| Formula | Space group | System | Functional | Enthalpy of formation [eV atom⁻¹] | experiment |
|---|---|---|---|---|---|
| K2Mg2ZnO4 | C2/c | - | DFT-r2SCAN | -2.10 | - |
| L21 Fe2VAl | - | - | r2SCAN+rVV10 | -0.28 | - |
| β-gallium oxyhydroxide | - | - | r2SCAN+rVV10 | -1.77 | GaO(OH) (Pnma): formation enthalpy = -705.1 kJ/mol, or -1.827 eV/atom (powder, from solubility measurements and heat-capacity entropy) |
| TiPd3In | P4/mmm | - | DFT-r2SCAN | -0.58 | - |
| Fe4Ni3 | P-1 | - | r2SCAN+rVV10 | -0.06 | - |
| diopside (calcium magnesium metasilicate) | C2/c | - | DFT-r2SCAN | -3.19 | formation enthalpy = -3206.2 kJ/mol (diopside, 298 K) |
| α-quartz GeO2 | P3121 | no spin | r2SCAN+rVV10 | -1.80 | GeO2 (P3121): formation enthalpy = -550 kJ/mol (298 K, thermochemical tables) |
| Na4SnSe4 | P-421c | - | DFT-r2SCAN | -1.10 | - |